DFT results

| Crystal | Symmetry | Case | expt. | Method | Volume [Å³/atom] |
|---|---|---|---|---|---|
| ZnNaAs | P6₃/mmc | - | - | r²SCAN | 21.5 |
| Ti₄WTa₅ | P4/mmm | at 3 GPa | - | PET-OMat-S (machine-learned potential) | 17.1 |
| Rn | Im-3m | at 3 GPa | - | PET-MAD-S 1.6+D3(BJ) (machine-learned potential) | 49.1 |
| wurtzite beryllia | - | - | volume = 6.90 Å³/atom (diffraction) | WC | 7.0 |
| stannous bromide (SnBr₂) | P4₂/mnm | - | - | rev-vdW-DF2 | 36.5 |
| In2BiS | P4/mmm | - | - | GGA-PBEsol | 26.1 |
| InHg₂CuS₄ | Pmn2₁ | - | - | MACE-MPA-0+D3(BJ) (machine-learned potential) | 23.4 |
| W₂Zr₃ | I4/mmm | -0.8% uniaxial strain along [001] | - | r²SCAN+SOC | 19.8 |
| MgGe2 | R-3m | - | - | r²SCAN | 20.8 |
| MgGeS₂ | P4/mmm | - | - | SCAN+rVV10 | 18.4 |
| Ag8In3Sn | R3m | +2% uniaxial strain along [0001] | - | HSE12 | 20.6 |
| Pb₇Sc₃ | Cmmm | - | - | GGA-PBEsol | 25.7 |